First-principles data

Mn2FeGe3 [Cmmm, no. 65]
functional: SevenNet-0 (machine-learned potential)
volume: 15.1 Å3/atom

ordered Cs0.5Na0.5MgP [P4mm, no. 99]
functional: PET-MAD-S 1.6+D3(BJ) (machine-learned potential)
volume: 26.2 Å3/atom

Mg2Sc2Pt4B [I4/mmm, no. 139]
functional: r²SCAN
volume: 16.2 Å3/atom

SrScRu2Ge2 [P4mm]
functional: LAK
volume: 21.7 Å3/atom

MnFe2Al3 [P4/mmm, no. 123]
functional: HSE06
remark: doubtful: it relaxed to a cell whose proportions differ from the given one's by over 8%
volume: 13.9 Å3/atom

LaCoSi2 [Cmcm]
functional: GGA-PBEsol
volume: 17.4 Å3/atom

yuanjiangite (AuSn), +3% uniaxial strain along [1-100]
functional: GGA-PBEsol
volume: 22.7 Å3/atom
expt.: unstrained AuSn (P63/mmc): volume = 22.35 Å³/atom (diffraction)

ZrFeRhGa [F-43m, no. 216], -0.75% biaxial strain in the (001) plane
functional: HSEsol
volume: 14.0 Å3/atom

Te2Se [P63mc], at 6 GPa
functional: LDA
volume: 25.4 Å3/atom

ordered GaSe0.75S0.25 [Cm, no. 8]
functional: r2SCAN+D3(BJ)
volume: 23.8 Å3/atom

Ba2Co3IrCu2 [Pm]
functional: GGA-PBEsol
volume: 20.0 Å3/atom

WFeCoSi [F-43m, no. 216]
functional: BEEF-vdW
volume: 12.3 Å3/atom